Calculated properties

[GGA-PBEsol] Zn2AsI in P3m1: bulk modulus = 31 GPa
[GGA-PBE] NaLiTa2O6 in R3: calculated band gap = 3.43 eV
[PET-OMat-S (machine-learned potential)] Hf3TaTi4Si8 in Pm, neutral Hf-on-Ti antisite (site 3 of 4), 32-atom cell, from the pure elements: ΔEf = -0.08 eV
[HSE03] HfSiC2 in P3m1, In substituting for Si (site 3 of 3), 1 in 9: calculated widest band gap in the vicinity of the Fermi level = 1.114 eV, calculated HOMO-LUMO energy gap ΔEHL = 0.000 eV
[PET-OMat-S+D3(BJ) (machine-learned potential)] B3AlP2As2 in Cm, (010) surface, 6.8 Å film: γ_surf = 1.23 J/m2
[GGA-PBEsol] MgScPtSi in P63mc, (10-10) surface, 11.2 Å film: γ_surf = 1.50 J/m2
[GGA-PBE] E-phase TiNiSi: volume per atom = 13.2 Å³/atom; vs experiment: volume 13.19 Å³/atom (diffraction)
[GGA-PBE] TiCrSe2 in P-3m1, (10-10) slab, 6.4 Å thick film: magnetization M = 1.00 μB per atom
[PET-OMat-S (machine-learned potential)] PbSnSSe in Pmm2: E_form = -0.48 eV/atom
[r2SCAN meta-GGA] Ga2BP3 in Cc (remark: doubtful: it includes the strain energy of another functional's geometry): E_form = -0.39 eV/atom
[HSE06@PBE] zinc-blende magnesium telluride, (110) slab, 6.9 Å thick film: EA = 3.11 eV
[HSE06 hybrid DFT] InGaO2, Cd substituting for In in a sheet, 25% Cd (remark: doubtful): E_vac − EF = 4.05 eV
[PW91] boron arsenide in P3m1, 2D form, 1L (remark: doubtful): mh* (harmonic average over directions) = 0.154 m_0
[GGA-PBEsol] WGeSi in I4mm, (110) slab, 4.6 Å thick film: density of states N(E) averaged over approximately EF ± 0.2 eV = 0.899 states/eV per atom
[DFT-LDA] Mo3RuNi2Si3 in P3m1: density of states N(E) averaged over approximately EF ± 0.4 eV = 0.437 states/eV per atom
[PET-OMat-S (machine-learned potential)] HfTiGe2Si2 in F222, (110) slab, 6.4 Å thick film: γ_surf = 1.41 J/m2
[DFT-LDA] InGaAs2 in Cm, (010) surface, 8.4 Å film: EA = 4.17 eV
[PBE+D3(BJ)] 2H-SnS2 in P-3m1, sheet, 1 layer: VBM depth below vacuum = 6.76 eV; vs experiment: SnS2 (P-3m1): ionisation energy 6.54 eV
[GGA-PBEsol] titanium mononitride, (001) slab, 6.4 Å thick film: E_vac − EF = 3.02 eV; vs experiment: TiN (Fm-3m): work function 4.7 eV
[DFT-LDA] 1T-palladium ditelluride, (10-10) slab, 17.7 Å thick film: E_vac − EF = 4.96 eV
[GGA-PBEsol] ZnIn2Te3Se in Cm (remark: doubtful): electron band mass = 0.08 m_0
[GGA-PBE] B1 zinc(II) oxide, (001) slab, 12.8 Å thick film: EA = 4.29 eV; vs experiment: ZnO (phase not stated): electron affinity 4.1 eV (from conduction band level)
[r2SCAN meta-GGA] manganese molybdate in P2/c, neutral Li at an interstitial site, supercell of 24 atoms (remark: not the ground state): total spin moment ms of the cell = 11.01 Bohr magnetons, largest on-site spin moment = 2.472 Bohr magnetons
[HSE06@PBE] In2AlAs3 in P3m1, (11-20) slab, 4.2 Å thick film: calculated direct band gap = 2.416 eV
[r2SCAN+D3(BJ)] TaSTe in R3m, sheet, 1 layer: density of states N(E) averaged over approximately EF ± 0.2 eV = 0.951 states/eV per atom
[GW (G₀W₀@PBE)] ordered In0.75Ga0.25P in P-43m: calculated band gap = 1.38 eV; vs experiment: In0.75Ga0.25P (P63mc): band gap 1.6 eV (nanostructure, 10 K, photoluminescence assigned to band-to-band emission)
[PET-MAD-S 1.6 (machine-learned potential)] Ge5Si in Imm2, (010) slab, hydrogen-terminated film, 6.1 Å thick: surface energy γ relative to the bulk crystal and gas-phase H2 = 0.437 J/m2
[rev-vdW-DF2] monoclinic germanium phosphide in C2/m (remark: doubtful): electron band mass = 0.36 m_0
[GGA-PBE] RhPd, film, in (110) orientation,, thickness ≈ 8 Å, indexed as {100} in the underlying cubic cell, Pt substituted for the outermost Pd: E_vac − EF = 5.40 eV
[GGA-PBEsol] ordered In0.2Al0.8Sb in P1, neutral Al vacancy defect (site 4 of 4), supercell of 30 atoms (remark: doubtful): total spin moment ms of the cell = 0.004 Bohr magnetons, largest on-site spin moment = 0.000 Bohr magnetons
[GGA-PBE] ordered GaP0.8As0.2 in Cm: length of lattice vector a = 6.800 angstrom, b-axis length = 3.930 angstrom, lattice parameter c = 16.19 angstrom, ρ_calc = 4.242 g cm⁻³, average nearest-neighbor distance = 2.392 angstrom, average distance d_avg from As to the 4 nearest atoms = 2.446 angstrom
[GGA-PBEsol] cuprostibite (dicopper antimonide): density of states N(E) averaged over approximately EF ± 0.4 eV = 0.293 states/eV per atom